| Crystal | Space group | Case | Functional | Remark | Result | measured |
|---|---|---|---|---|---|---|
| Hf3TaC4 | Pm-3m | - | MACE-MPA-0 (machine-learned potential) | - | bulk modulus 309 GPa | - |
| WNbS3Se | P3m1 | - | optB88-vdW | - | volume 19.7 Å³/atom | - |
| CsPt2S3 | R-3m | - | LAK | - | mean electron effective mass 0.53 m_e | - |
| GeSi2O6 | C222 | -2.25% biaxial strain in the (001) plane, other dimensions held | DFT-LDA | - | calculated band gap 5.43 eV | - |
| SnSi3S8 | C2 | - | revPBE+D3(BJ) | doubtful: it relaxed to a cell whose proportions differ from the given one's by over 8% | hole mass (harmonic mean over directions) 0.679 m_e | - |
| TaNbN2 | Imm2 | +3% uniaxial strain along [001], other dimensions held | DFT (PBE) | - | calculated band gap 0.00 eV | - |
| CdHgSTe | P3m1 | -1% biaxial strain in the (0001) plane | vdW-DF-C09 | - | lowest optical phonon at the zone centre (negative if imaginary) 13.35 cm⁻¹ | - |
| Ba2LaTaO6 | Pmm2 | at 4 GPa | mBJ | - | calculated smallest direct gap 3.826 eV | - |
| zinc monosulfide | P3m1 | -1% biaxial strain in the (0001) plane | PET-OMAD-S+D3(BJ) (machine-learned potential) | - | volume 18.4 Å³/atom | unstrained ZnS (16-layer polytype, P63mc): volume 19.78 Å³/atom (diffraction) |
| LiMnO2 | P-1 | -4.5% biaxial strain in the (001) plane | HSE06 hybrid DFT | - | calculated band gap 3.65 eV | - |
| Ru2Ir5Co5 | P3m1 | -2.25% biaxial strain in the (0001) plane, other dimensions held | PET-OMat-S (machine-learned potential) | - | energy relative to the unstrained cell 26.46 meV/atom; mean in-plane stress, positive in tension -15.08 GPa | - |
| PtNiSi2 | P2_1 | +3% biaxial strain in the (001) plane, other dimensions held | DFT (PBEsol) | doubtful | energy relative to the unstrained cell 29.13 meV/atom | - |
| PdPtGeSi | Pm | - | DFT (PBEsol) | - | density of states within about 0.2 eV of the Fermi level 0.278 states/eV per atom | - |
| ringwoodite (dimagnesium silicate) | - | -2.4% uniaxial strain along [110] | rigid-ion Morse (force field) | - | volume 9.6 Å³/atom | unstrained Mg2SiO4 (Fd-3m): volume 9.36 Å³/atom (diffraction) |
| KAlHf2O6 | Fm-3m | - | DFT (PBE) | - | formation energy -2.27 eV/atom | - |
| hcp elemental lithium | - | +1.2% biaxial strain in the (11-20) plane | optB88-vdW | - | density of states within about 0.2 eV of the Fermi level 0.488 states/eV per atom; mean Fermi velocity 7.977 10⁵ m/s; energy relative to the unstrained cell 0.489 meV/atom; mean in-plane stress, positive in tension 0.319 GPa | - |
| Ga7AlP3As5 | Cm | - | PBE+D3(BJ) | doubtful: it includes the strain energy of another functional's geometry | formation energy -0.34 eV/atom | - |
| Cd4Se3Te | P3m1 | -3% uniaxial strain along [0001] | bond-order (force field) | - | lowest optical phonon at the zone centre (negative if imaginary) 33.99 cm⁻¹ | - |
| WCoSi | Pnma | - | PET-OMat-S (machine-learned potential) | - | formation energy -0.41 eV/atom | - |
| rock-salt GeS | Fm-3m | - | DFT (PBEsol) | - | bulk modulus 72 GPa | GeS (alpha-SnS type, Pnma): bulk modulus 40.7 GPa |
| GaAl2PAs2 | Imm2 | - | TPSS | - | hole mass (harmonic mean over directions) 0.237 m_e | - |
| marcasite iron ditelluride | Pnnm | - | SevenNet-0 (machine-learned potential) | doubtful: it includes the strain energy of another functional's geometry | formation energy -0.22 eV/atom | formation enthalpy -17.2 kcal/mol (298 K) |
| SnSiO4 | C2 | +0.8% uniaxial strain along [010] | DFT (PBEsol) | - | mean electron effective mass 0.64 m_e | - |
| MgAl2 | Fd-3m | -0.75% biaxial strain in the (001) plane | MEAM (force field) | - | volume 18.8 Å³/atom | - |